Simulation summary

Crystal; Space group; Case; expt.; Method; Remark; Top optical phonon [cm-1]
In₃Al₂P₄Sb; Imm2, #44; +1.6% [100] uniaxial strain; -; DFT-r2SCAN; without LO-TO splitting; 404
wurtzite BeO; P63mc; -1.5% uniaxial strain along [0001]; unstrained BeO (bromellite, P63mc): highest zone-centre phonon = 1097 cm⁻¹ (Raman); DFT-PBEsol; without LO-TO splitting; 877
Rb₂PdF₆; P-3m1, #164; -; -; SevenNet-l3i5 (machine-learned potential); without LO-TO splitting; 557
3R-tungsten disulfide; R3m, #160; +2.4% [1-100] uniaxial strain; WS2 (P63/mmc): highest zone-centre phonon = 438 cm⁻¹ (at 300 K, by infrared reflectance, on a pressed pellet); r²SCAN+D3(BJ); without LO-TO splitting; 434
MgZn₅SSe₅; Pm, #6; -; -; DFT-r2SCAN; without LO-TO splitting; 343
Ti₆Ge₂Si; P-62m, #189; -; -; DFT-PBEsol; without LO-TO splitting; 470
AgCuIn₂Se₄; I-4, #82; strained +4.5% in shear between [001] and [100]; -; PET-OMAD-S (machine-learned potential); without LO-TO splitting; 207
ZrTa2MoB4; Pmm2; -; -; PET-MAD-S 1.6 (machine-learned potential); without LO-TO splitting; 660